Simulation summary

With rev-vdW-DF2, we obtain for PbFCl-type BiOBr (-4.5% biaxial strain parallel to (001)) a volume per atom of 21 Å³ per atom. Experimentally, unstrained BiOBr (P4/nmm) has a volume of 20.64 Å³/atom (diffraction).